compound  symmetry  system  method  remark  average volume per atom [Å³/atom]  observed
In3S4  R-3m, rhombohedral  -  rev-vdW-DF2  -  22.5  In3S4 (Fd-3m): volume 22.02 Å³/atom (diffraction)
Ba2Bi2O7  C2/m  -3.6% biaxial strain in the (010) plane  PET-MAD-S 1.6 (machine-learned potential)  -  21.1  -
Cu4As6N12O  I-43m, cubic  at 6 GPa  PET-OMat-S (machine-learned potential)  -  12.6  -
InCuPd  P-6m2, hexagonal  -  DFT-r2SCAN  -  15.9  -
Pt5Co2Fe  Cm, monoclinic  -  DFT-PBEsol  -  13.7  -
ThCr2Si2-type Co2NpSi2  -  -  SevenNet-l3i5 (machine-learned potential)  not the ground state  14.2  -
InAl3Ru2Ag  Amm2, orthorhombic  -  DFT-r2SCAN  -  15.5  -
Hg3MgSr2  Cm, monoclinic  -  DFT-r2SCAN  -  28.6  -